Calculated properties

compound & space group & case & functional & result & observed \\
\hline
InGaScAlO6 & R3 & - & MACE-MPA-0 (machine-learned potential) & E$_f$ -2.60 eV/atom & - \\
MgPb$_3$I$_8$ & P2/m, No. 10 & - & PBE+D3(BJ) & effective mass of electrons 0.40 m₀ & - \\
L12 lanthanum tristannide & - & - & SevenNet-l3i5 (machine-learned potential) & atomic volume 27.9 A^3/atom & volume 27.34 Å³/atom (diffraction) \\
nonacobalt octasulfide & I4/mmm, No. 139 & substitutional Mn impurity at the Co site (Mn$_{Co}$) (7-fold site), 1-in-18 replacement & PBE & a 6.932 Å; lattice parameter c 9.808 Å; average nearest-neighbor distance at the 7-coordinate dopant site 2.322 Å; relative variation of the volume per atom 0.423 % & - \\
TiH2 & - & (111) film, about 8 Å thick, with I for the outermost H & PBE & vacuum work function 2.84 eV & - \\
ditantalum silicide (101) & I4/mcm, No. 140 & t$_{film}$ = 5.9 Å & SevenNet-0 (machine-learned potential) & specific surface energy 2.38 J m⁻² & - \\
GaAl2As3 & Imm2 & - & PBEsol & atomic volume 23.0 A^3/atom & - \\
NaNbSeS (11-20) & P-6m2, No. 187 & t$_{film}$ = 5.1 Å & LDA & vacuum work function 4.19 eV & - \\
BeZn$_3$O$_4$ & Cm, No. 8 & - & SevenNet-l3i5 (machine-learned potential) & E$_f$ -1.69 eV/atom & - \\
α-quartz SiO2 & P3221 & - & LDA & atomic volume 11.8 A^3/atom & volume 12.57 Å³/atom (diffraction) \\
Au$_9$HgSn$_2$ (100) & C2, No. 5 & t$_{film}$ = 8.7 Å & PBE & specific surface energy 0.42 J m⁻² & - \\
GeSiS$_4$ & I-4, No. 82 & neutral Si vacancy (V$_{Si}$), 30-atom supercell & PBE & mean outward NN displacement Δr around the defect -0.533 Å; greatest distance moved by any host atom 0.934 Å & - \\